DFT results

rev-vdW-DF2 predicts that Rh3Pt [Pm-3m] has an E_form of 0.0 eV/atom.
PET-OMat-S (machine-learned potential) predicts that Ta2Nb2AsN3 [Pmm2] has an incompressibility of 257 GPa.
PBEsol predicts that CaY2InN [P4/mmm] has an elastic stiffness coefficient c33 of 145.3 GPa, an elastic stiffness coefficient c44 of 63.60 GPa, a Poisson's ratio from the Hill-averaged bulk and shear moduli of 0.188, a longitudinal sound velocity v_l (polycrystalline) of 5.633 km s⁻¹, a polycrystalline transverse sound velocity of 3.490 km s⁻¹ and a Debye temperature (elastic) of 409.3 K.
AM05+U predicts that HfTi2O6 [P-31m] has a calculated minimum direct band gap of 3.181 eV.
r2SCAN+D4 predicts that P4Te3 [R-3m] (under 1.5 GPa) has a calculated E_gap of 0.0 eV.
PBEsol+SOC predicts that Cs3H2F [Fmmm] has a calculated E_gap of 2.5 eV.
r2SCAN gives ZrTi2SnS8 [P2/m] a calculated minimum direct band gap of 0.652 eV.
HSE06+BSE predicts that magnesium metastannate (MgSnO3) [Cmcm] has a refractive index n at 589 nm with electron-hole interaction of 2.003.
PBEsol+SOC gives BaCuGe3 [I4mm] an electronic density of states near the Fermi level (within about 0.2 eV) of 0.209 states/eV per atom.
PBEsol predicts that Rb4SnP2 [R-3m] has a volume per atom of 40 Å³ per atom.
PBEsol+DMFT predicts that MoSiN2 [P3m1] has a maximum PM-phase persistent d-shell moment of 0.055 μ_B, a maximum equal-time d-shell moment of 1.764 μ_B and a mass enhancement m*/m of 1.142.
r2SCAN predicts that white tin (elemental tin) has a volume per atom of 28 Å³ per atom. Experiment gives Sn (I41/amd) a volume of 27.06 Å³/atom (298 K, diffraction).
r2SCAN+rVV10 gives magnetite (Fe3O4) [Fd-3m] (at 10 GPa) (remark: doubtful: the run may have ended in a false, metastable or unconverged electronic or spin state) a net magnetization of 2.0 μ_B/atom. In experiments on Fe3O4 (spinel, Fd-3m) at ambient pressure, the saturation moment per atom is 0.583 μB (natural magnetite).
HSE06 predicts that K6O2S [P-31m] has a calculated minimum direct band gap of 1.964 eV.
r2SCAN gives NaAgMgSnS4 [I-4] a volume per atom of 25 Å³ per atom.
r2SCAN+rVV10+SOC gives CsBr3 [R-3m] an E_form of -1.3 eV/atom. In the lab, CsBr3 (Pnma) shows a formation enthalpy of -432.6 kJ/mol, or -1.121 eV/atom (298.15 K, National Bureau of Standards evaluation of measurements).
PBEsol predicts that Sr4Sb2O [I4mm] (+2% uniaxial strain parallel to [001]) has a mean transverse strain ε_trans of -0.418 %.
LAK predicts that cubic magnesium dioxide (-3% biaxial strain parallel to (001)) has a strain energy E_s of 19.09 meV atom⁻¹ and a mean in-plane stress (negative in compression) of -10.67 GPa.
optB88-vdW predicts that BaRh3B2 [P6/mmm] (+2% biaxial strain parallel to (0001)) has a volume per atom of 15 Å³ per atom.
HSE06 gives Mg3Cd2ZnTe6 [P-4m2] a calculated minimum direct band gap of 2.365 eV.
LDA gives h-boron nitride [P6_3/mmc] a calculated E_gap of 4.0 eV. Experimentally, it has a band gap of 5.8 eV (hexagonal (h-BN), reflection).
PBEsol predicts that Al4AsBi3 [Pmm2] has an incompressibility of 48 GPa.
HSE06 gives PtSbTe [Pmn21] a Debye temperature (elastic) of 200.4 K.
HSEsol gives Zr3Hf2NbN6 [P3m1] (on the lattice of Zr3Ti2NbN6) a calculated E_gap of 0.0 eV.
HSE06 predicts that Au2PdIn [I-4m2] (remark: doubtful) has a Fermi velocity averaged over the Fermi surface of 11.04 10⁵ m/s.
SevenNet-0 (machine-learned potential) gives Mg2Zn3S4Te [R3m] (-0.75% biaxial strain parallel to (0001)) (remark: without LO-TO splitting) a highest Γ-point phonon frequency of 375 cm-1.
HISS predicts that Mo3As [Pm-3n] has a calculated E_gap of 0.0 eV.
rev-vdW-DF2 gives ScPt2Sn [I4/mmm] an E_form of -0.8 eV/atom.
HSE06 gives Mg6Ga3Si2Ge [C2] (-2.4% biaxial strain in the (001) plane) a calculated E_gap of 0.0 eV.
MACE-MPA-0 (machine-learned potential) predicts that ZnCu4S4Te [I-4] has a volume per atom of 20 Å³ per atom.
HSE06 predicts that C15 TaV2 [Fd-3m] (+1.6% biaxial strain in the (111) plane) has a calculated E_gap of 0.0 eV. In experiments on unstrained TaV2 (C-15, Fd-3m), the band gap is 0 eV (a metal, no gap).
MACE-MPA-0 (machine-learned potential) gives Ni2ScGe2 [I4/mmm] an elastic stiffness coefficient c44 of 44.08 GPa, a Poisson's ratio from the Hill-averaged bulk and shear moduli of 0.347, a longitudinal sound velocity v_l (polycrystalline) of 5.010 km s⁻¹, a polycrystalline transverse sound velocity of 2.422 km s⁻¹ and a Debye temperature (elastic) of 328.1 K.